Simulation summary

Crystal, Symmetry, System, Theory, Result, observed
cubic Li4Cl3Br, Pm-3m, -1.2% biaxial strain in the (001) plane, HSE06+BSE, Eb^exc of the direct-exciton ground state 0.670 eV; spectral position of the lowest-energy bright exciton 6.665 eV; real part of the complex refractive index at 589 nm with excitonic effects 1.902, -
orthorhombic tantalum pentoxide, Cmmm, at 4.5 GPa, HSE06+BSE, Eb^exc of the direct-exciton ground state 0.509 eV; real part of the complex refractive index at 589 nm with excitonic effects 2.360, Ta2O5 (phase not stated) at ambient pressure: refractive index 2.28 (at 400 nm)
rhombohedral magnesium cyanamide, R-3m, +1% uniaxial strain along [0001], HSE06+BSE, Eb^exc of the direct-exciton ground state 1.644 eV; real part of the complex refractive index at 589 nm with excitonic effects 1.925, -
Li2O, P42/mnm, -, HSE06+BSE, Eb^exc of the direct-exciton ground state 0.688 eV; spectral position of the lowest-energy bright exciton 4.507 eV; real part of the complex refractive index at 589 nm with excitonic effects 1.872, "Li2O (cubic, Fm-3m): refractive index 1.644 (at 589 nm, 298 K)"
rhombohedral Li2YO6I, R-3, at 16 GPa, HSE06+BSE, Eb^exc of the direct-exciton ground state 1.563 eV; spectral position of the lowest-energy bright exciton 5.124 eV; real part of the complex refractive index at 589 nm with excitonic effects 1.950, -
molybdenum trioxide-II, P21/m, +1.5% biaxial strain in the (001) plane, HSE06+BSE, Eb^exc of the direct-exciton ground state 1.396 eV; spectral position of the lowest-energy bright exciton 3.676 eV; real part of the complex refractive index at 589 nm with excitonic effects 2.422, unstrained MoO3 (Pnma): refractive index 2.3
tetragonal indium vanadate, I41/a, -, G0W0+BSE, Eb^exc of the direct-exciton ground state 0.532 eV; real part of the complex refractive index at 589 nm with excitonic effects 2.407, -
SeO2, P212121, -, HSE06+BSE, Eb^exc of the direct-exciton ground state 1.078 eV; spectral position of the lowest-energy bright exciton 3.773 eV; real part of the complex refractive index at 589 nm with excitonic effects 2.192, SeO2 (P42/mbc): refractive index 1.76 (at 589 nm)
hexagonal boron triiodide, P63/m, -, HSE06+BSE, Eb^exc of the direct-exciton ground state 2.197 eV; spectral position of the lowest-energy bright exciton 2.989 eV, -
trigonal NaLiGeF6, P312, -, HSE06+BSE, Eb^exc of the direct-exciton ground state 3.220 eV; spectral position of the lowest-energy bright exciton 6.368 eV; real part of the complex refractive index at 589 nm with excitonic effects 1.451, -
geikielite (MgTiO3), R-3, +3% biaxial strain in the (11-20) plane, HSE06+BSE, Eb^exc of the direct-exciton ground state 0.913 eV; spectral position of the lowest-energy bright exciton 4.234 eV; real part of the complex refractive index at 589 nm with excitonic effects 2.224, "unstrained MgTiO3 (geikielite (hexagonal), R-3): refractive index 2.19 (mean index)"
orthorhombic K3HF2, Immm, -, HSE06+BSE, Eb^exc of the direct-exciton ground state 1.937 eV; spectral position of the lowest-energy bright exciton 4.048 eV; real part of the complex refractive index at 589 nm with excitonic effects 1.638, -
monoclinic calcium tellurate, P2/c, on the lattice of CaWO4, G0W0+BSE, Eb^exc of the direct-exciton ground state 0.997 eV; real part of the complex refractive index at 589 nm with excitonic effects 1.862, -
orthorhombic gallium tantalate, Cmmm, +3% uniaxial strain along [010], HSE06+BSE, Eb^exc of the direct-exciton ground state 0.458 eV; real part of the complex refractive index at 589 nm with excitonic effects 2.213, -
monoclinic zinc tungstate, P2/c, -, HSE06+BSE, Eb^exc of the direct-exciton ground state 0.421 eV; spectral position of the lowest-energy bright exciton 4.140 eV; real part of the complex refractive index at 589 nm with excitonic effects 2.330, "refractive index 2.19 (single crystal, at 633 nm)"
CsRbPb2F6, Pm, -, G0W0+BSE, Eb^exc of the direct-exciton ground state 1.353 eV; spectral position of the lowest-energy bright exciton 5.251 eV; real part of the complex refractive index at 589 nm with excitonic effects 1.613, -
orthorhombic magnesium selenate, Cmcm, -, HSE06+BSE, Eb^exc of the direct-exciton ground state 1.774 eV; real part of the complex refractive index at 589 nm with excitonic effects 1.734, -
rhombohedral Ag3TaSSe3, R3m, -0.75% biaxial strain in the (0001) plane, HSE06+BSE, Eb^exc of the direct-exciton ground state 0.640 eV; spectral position of the lowest-energy bright exciton 2.520 eV, -
rhombohedral CaGa2B2O7, R32, -, HSE06+BSE, Eb^exc of the direct-exciton ground state 1.359 eV; spectral position of the lowest-energy bright exciton 4.433 eV; real part of the complex refractive index at 589 nm with excitonic effects 1.697, -
trigonal NaGeO6I, P312, -3% biaxial strain in the (0001) plane, HSE06+BSE, Eb^exc of the direct-exciton ground state 1.595 eV; spectral position of the lowest-energy bright exciton 4.602 eV; real part of the complex refractive index at 589 nm with excitonic effects 1.840, -
ferroelectric LiNbO3, R3c, -, HSE06+BSE, Eb^exc of the direct-exciton ground state 0.701 eV; spectral position of the lowest-energy bright exciton 4.574 eV; real part of the complex refractive index at 589 nm with excitonic effects 2.364, refractive index 2.27 (at 700 nm)
PNO, I212121, -2% biaxial strain in the (010) plane, HSE06+BSE, Eb^exc of the direct-exciton ground state 0.975 eV; spectral position of the lowest-energy bright exciton 6.187 eV; real part of the complex refractive index at 589 nm with excitonic effects 1.885, -
trigonal CsPbInCl6, P312, -, HSE06+BSE, Eb^exc of the direct-exciton ground state 1.370 eV; spectral position of the lowest-energy bright exciton 3.421 eV; real part of the complex refractive index at 589 nm with excitonic effects 1.915, -
tetragonal Li4OBrI, I4mm, -, HSE06+BSE, Eb^exc of the direct-exciton ground state 0.652 eV; spectral position of the lowest-energy bright exciton 4.837 eV; real part of the complex refractive index at 589 nm with excitonic effects 2.125, -
rhombohedral CdB2GeO6, R-3, on the lattice of MgB2GeO6, HSE06+BSE, Eb^exc of the direct-exciton ground state 0.599 eV; real part of the complex refractive index at 589 nm with excitonic effects 1.899, -
tetragonal HZO, I-4m2, at 7.5 GPa, HSE06+BSE, Eb^exc of the direct-exciton ground state 0.574 eV; spectral position of the lowest-energy bright exciton 5.195 eV; real part of the complex refractive index at 589 nm with excitonic effects 2.140, -
orthorhombic alumina, Cmc21, +2% biaxial strain in the (001) plane, HSE06+BSE, Eb^exc of the direct-exciton ground state 0.934 eV; spectral position of the lowest-energy bright exciton 4.898 eV; real part of the complex refractive index at 589 nm with excitonic effects 1.651, "unstrained Al2O3 (R-3c): exciton binding 0.13 eV (from a model of the critical points, by vacuum ultraviolet spectroscopy); unstrained Al2O3 (phase not stated): refractive index 1.76 (mean index)"
InTaO4, Cmmm, +4.5% shear strain between [010] and [100], HSE06+BSE, Eb^exc of the direct-exciton ground state 0.616 eV; real part of the complex refractive index at 589 nm with excitonic effects 2.208, -
cubic magnesium hexafluorogermanate, Fm-3m, -, G0W0+BSE, Eb^exc of the direct-exciton ground state 2.651 eV; spectral position of the lowest-energy bright exciton 9.432 eV; real part of the complex refractive index at 589 nm with excitonic effects 1.354, -
monoclinic SbNO, Cc, -, G0W0+BSE, Eb^exc of the direct-exciton ground state 0.730 eV; spectral position of the lowest-energy bright exciton 2.672 eV; real part of the complex refractive index at 589 nm with excitonic effects 2.233, -
Ba2AlNbO6, Fm-3m, +1% uniaxial strain along [111], HSE06+BSE, Eb^exc of the direct-exciton ground state 0.773 eV; real part of the complex refractive index at 589 nm with excitonic effects 2.264, -
zinc-blende BeS, F-43m, "+2% uniaxial strain along [001], other dimensions held", HSE06+BSE, Eb^exc of the direct-exciton ground state 0.339 eV; spectral position of the lowest-energy bright exciton 6.244 eV; real part of the complex refractive index at 589 nm with excitonic effects 2.498, -